Simulation summary

compound, symmetry, method, volume [Å³ per atom], experimental value
Mg3Cd5SbN, "P3m1, #156", r2SCAN, 19.1, -
HgTe3, "C2, #5", r²SCAN+rVV10, 32.3, -
SmY3O6, Ia-3, r2SCAN, 15.3, -
(NF3)(CF4), "Pc, #7", r²SCAN+rVV10, 12.8, -
GeSiAs2, "Cm, #8", r²SCAN+rVV10, 23.3, -
Na2CuAuO4, "P2/m, #10", r²SCAN+U, 12.5, -
Tl2Sb2O(PO4)2, "C2/c, #15", r2SCAN, 18.7, -
Sr7YO8, "Fm-3m, #225", r²SCAN+rVV10, 16.4, -
CsIn3F6, "Fm-3m, #225", r²SCAN+rVV10, 18.3, -
NiGeO3, "C2/c, #15", r²SCAN+U, 10.7, -
Li3Zr4Ni4In3Pb, "R3m, #160", HSE06, 16.4, -
HgGa2Se2, "P6_3/mmc, #194", HSE06+D3, 25.1, -
BaSrLa2O4, "P4/mmm, #123", r2SCAN, 18.0, -
Ba11Cd6Sb12, "C2/m, #12", r²SCAN+rVV10, 36.1, -
Na2ScIn3Te6, "R-3m, #166", r²SCAN+rVV10, 29.3, -
VMoTe2Cl6O3F7, "Pm, #6", r²SCAN+rVV10, 18.1, -
BaNiO3, "R-3m, #166", HSE06, 12.7, BaNiO3 (P63mc): volume = 13.20 Å³/atom (diffraction)
TiNBr, "P4/nmm, #129", r²SCAN+rVV10, 20.8, TiNBr (Pmmn): volume = 18.26 Å³/atom (diffraction)
TaOBr3, "I4/mmm, #139", r2SCAN, 35.0, -
C40 VSi2, P6222, r2SCAN, 12.5, volume = 12.82 Å³/atom (diffraction)
Sc5HfIr12Al6, "P-3m1, #164", r2SCAN, 15.0, -
CaHf5TiTaCo7Sb7As, "R3m, #160", r2SCAN, 18.7, -
Sr2SnO4, P42/ncm, r2SCAN, 14.9, -
Ta2PtSe2, "I4/mmm, #139", r²SCAN+rVV10, 18.8, -
WMoTc2, "Fm-3m, #225", r2SCAN, 15.1, -
CuFe6Ga2Ge2Te6, "P-3m1, #164", r2SCAN, 21.8, -
Zr3NbPd2N, "Fd-3m, #227", PBEsol, 16.3, -
PdPtTeS, "P4_22_12, #94", HSE06, 20.9, -
Nb3O7F, "Pmmn, #59", HSE06, 12.2, -
KOsO3, Pm-3m, r2SCAN, 11.8, -
AgAuInSb, "P3m1, #156", LDA, 21.8, -
Cu2CdP8, "P2_1/c, #14", r²SCAN+rVV10, 17.9, -